First-principles data

| crystal | symmetry | functional | remark | result | measured |
|---|---|---|---|---|---|
| MgV2B6 | P6/mmm | DFT (r2SCAN) | - | theoretical density 4.32 g cm⁻³; cohesion energy 5.91 eV per atom; density of states at the Fermi level 0.25 per eV per atom | - |
| PdTiF₈ | C2, no. 5 | DFT (r2SCAN) | - | energy required to liberate one F₂ molecule 1.76 eV per molecule; weight fraction released as F₂ in the first step 6.2 % | - |
| CsSnF3 | R-3 | rev-vdW-DF2 | - | mean atomic volume 26.7 Å3/atom | CsSnF3 (P21/c): volume = 22.72 Å³/atom (296 K, diffraction) |
| K2Zr2S5 | C2/m | the learned potential PET-MAD, at its own relaxed structure and not DFT's | - | MLIP formation energy (MLIP-relaxed structures) -1.749 eV per atom; ML-potential decomposition energy (negative if stable, all structures relaxed with the same potential) 21 meV per atom | - |
| ZrMn₂Si₂ | I4/mmm, no. 139 | DFT (PBE) | - | mean atomic volume 14.5 Å3/atom | - |
| Na₂BeF₄ | Fddd, no. 70 | DFT (r2SCAN) | - | magnetic moment 0.00 Bohr magnetons per atom | - |
| NaAuSe | Fddd, no. 70 | r²SCAN+rVV10 | - | formation energy per atom -0.67 eV per atom | - |
| BaCaBe4N4 | Cccm | hybrid DFT (HSE06) | - | calculated band-gap energy 2.90 eV | - |
| YCuAsH | P3m1 | DFT (PBE) | - | ΔE vs. competing phases 12 meV per atom | - |
| CsSrBr₂Cl | P4₂/mcm, no. 132 | r²SCAN+rVV10 | - | magnetic moment 0.00 Bohr magnetons per atom | - |
| Mg₂In₂Pb | I4/mmm, no. 139 | DFT (r2SCAN) | - | magnetic moment 0.00 Bohr magnetons per atom | - |
| BiCmBr6 | P-31c | r²SCAN+rVV10 | the magnetic order is undecided | largest local moment 6.75 μB; μ_0M_s 0.29 T; lowest energy among non-FM spin configurations, referenced to FM 0.0 meV per magnetic atom | - |